Calculated properties

Calculations on LiSnAs in R-3m, no. 166 (-2% (10-10) biaxial strain) with PBEsol yield an E_strained − E_unstrained of 4.553 meV per atom and a mean biaxial stress (tension positive) of -1.740 GPa. With rev-vdW-DF2, we obtain for AlSiTe in R-3m a D_calc of 3.702 g/cm^3, an average nearest-neighbor distance ⟨dNN⟩ of 2.511 Å, a cell length a of 4.008 Å, a cell parameter along the c axis of 35.33 Å and a mean bond length between the Te site and its 3 nearest neighbours of 2.663 Å. With r2SCAN, we obtain for SrLuSb in I4/mmm a wavenumber of the lowest-lying optical phonon at the Brillouin zone centre (negative if imaginary) of 72.09 cm⁻¹. Calculations on Ba2O in P4/nmm, no. 129 with LDA yield a V/N of 37 Å³/atom. Calculations on Al2B4N5P in R3 with r2SCAN yield a hole effective mass (harmonic mean over directions) of 1.144 mₑ, a modulus of rigidity (Hill average) of 138.1 GPa, an isotropic Young's modulus in the Voigt–Reuss–Hill (VRH) scheme of 342.3 GPa, a C11 of 525.6 GPa and a C12 of 139.4 GPa. Experimentally, unstrained Cu3AsS4 (Pmn21) has a volume of 18.46 Å³/atom (diffraction). With HSE12, we obtain for Cu3AsS4 in P-43m (+3% biaxial strain in the (111) plane) a V/N of 19 Å³/atom. Calculations on Ba2SrNBi in P4/mmm, no. 123 with optPBE-vdW (remark: without LO-TO splitting) yield a highest Γ-point phonon frequency of 134 cm⁻¹. With PBEsol, we obtain for Sr3AsBr3 in Pm-3m, no. 221 a formation energy per atom of -1.9 eV per atom. With r2SCAN, we obtain for Hf2ZrVN4 in P3m1, no. 156 (fixed Hf2ZrTaN4 cell) an e-ph resistivity at 300 K (I ∥ ab) of 159.7 μΩ·cm, a c-axis electron-phonon resistivity at 300 K of 72.61 μΩ·cm, an electron-phonon coupling parameter of 0.873 and an electron mean free path (EMFP) at 300 K of 1.801 nm. Calculations on Bi3ScSe3Te3 in R3m, no. 160 with PET-MAD-S 1.6+D3(BJ) (machine-learned potential) yield a C44 of 17.98 GPa and a Poisson's ratio (Voigt–Reuss–Hill average) of 0.263. Calculations on Sc2ZrIn in P4/mmm, no. 123 with LDA (VWN) yield an electronic DOS in a window of about ±0.2 eV centered on the Fermi energy of 1.018 states/eV per atom and a Fermi-surface average of vF of 2.788 10⁵ m/s. With PBEsol, we obtain for K2ThSnS4 in P2/m, no. 10 (remark: without LO-TO splitting) a highest Γ-point phonon frequency of 286 cm⁻¹. With sX-LDA, we obtain for ZrSn2S3Se3 in P3m1, no. 156 (uniaxial [11-20] strain of +0.75%) a theoretical VBM–CBM gap of 1.0 eV. Calculations on ScGa2AlN4 in P-4m2, no. 115 (-1% (110) biaxial strain) with MACE-MPA-0 (machine-learned potential) yield a V/N of 12 Å³/atom. With r2SCAN0, we obtain for Na3MoO3F3 in R3, no. 146 a theoretical smallest direct gap of 6.782 eV. With EAM (force field), we obtain for TiAu4 in I4/m, no. 87 a V/N of 17 Å³/atom. Calculations on Pb2SSe in I4_1/amd, no. 141 with PBEsol (remark: without LO-TO splitting) yield a highest Γ-point phonon frequency of 178 cm⁻¹. With PET-MAD-S 1.6 (machine-learned potential), we obtain for V3Cu4 in P6/mmm, no. 191 a formation energy per atom of 0.3 eV per atom. With PBEsol, we obtain for PbBe3TeSSe2 in Cm, no. 8 a formation energy per atom of -0.4 eV per atom. Calculations on NbNiAs in P-62m (on the lattice of MoNiAs) with r2SCAN yield an electronic DOS in a window of about ±0.2 eV centered on the Fermi energy of 0.525 states/eV per atom. Calculations on Cd3Se2Te in P3m1, no. 156 (+3% biaxial strain in (0001), no Poisson relaxation) with PBEsol yield a wavenumber of the lowest-lying optical phonon at the Brillouin zone centre (negative if imaginary) of 20.62 cm⁻¹. With SCAN, we obtain for ScZnGaSi in Pmmm, no. 47 an electronic DOS in a window of about ±0.2 eV centered on the Fermi energy of 0.370 states/eV per atom and a Fermi-surface average of vF of 6.949 10⁵ m/s. With r2SCAN+D4, we obtain for magnesium nitride in R-3c, no. 167 a highest zone-center phonon frequency of the computed cell of 572.1 cm⁻¹. In experiments on unstrained InGaZnO4 (R-3m), the band gap is 3.27 eV (powder, optical gap). Calculations on InGaZnO4 in R3m (-2% uniaxial strain along [0001]) with PBEsol0 yield a theoretical VBM–CBM gap of 3.7 eV. Calculations on TaHfMo4 in P-3m1, no. 164 with r2SCAN yield a theoretical VBM–CBM gap of 0.0 eV. Calculations on YIn2Al in P4/mmm, no. 123 with HSE12s yield a C44 of 35.86 GPa, a Poisson's ratio (Voigt–Reuss–Hill average) of 0.255, an aggregate compressional wave velocity VP of 4.260 km/s, a vt (polycrystal) of 2.442 km/s and a Debye temperature from elastic wave velocities of 284.6 K. Calculations on HfNi6Al in P-6m2 (on the lattice of HfNi6Sn) with r2SCAN yield an average nearest-neighbor distance ⟨dNN⟩ of 2.540 Å and a mean bond length between the Al site and its 12 nearest neighbours of 2.616 Å. Calculations on AlBNP in Pmm2 (-2% biaxial strain in the (010) plane) with r2SCAN yield a wavenumber of the lowest-lying optical phonon at the Brillouin zone centre (negative if imaginary) of 278.6 cm⁻¹. Calculations on NaInTe2 in C2, no. 5 with PBEsol yield a vt (polycrystal) of 1.477 km/s and a Debye temperature from elastic wave velocities of 154.6 K. Calculations on Na3Sr3Zn3BiAs2 in Imm2 with HSE06 (remark: doubtful: it includes the strain energy of another functional's geometry) yield an excess enthalpy over a mechanical mixture of F-43m NaSrZnBi and F-43m NaSrZnAs of -5.340 meV per atom. With r2SCAN, we obtain for scheelite-type calcium molybdate (+3% axial strain along [110] at fixed cross-section) an E_strained − E_unstrained of 4.999 meV per atom and an axial stress under uniaxial loading (tensile positive) of 3.862 GPa. With rev-vdW-DF2, we obtain for VAl in P21/m a V/N of 14 Å³/atom.